First-principles data

We ran PET-OMat-S (machine-learned potential) on Zn6SeS2Te3 in P31m ((0001)-plane biaxial strain: -1.6%) and found that its volume is 24.8 Å³ per atom.
When Y2O3 in Pbcn is calculated with LAK, the volume is 14.5 Å³ per atom. As measured, Y2O3 (Ia-3) has a volume of 15.07 Å³/atom (298 K, diffraction).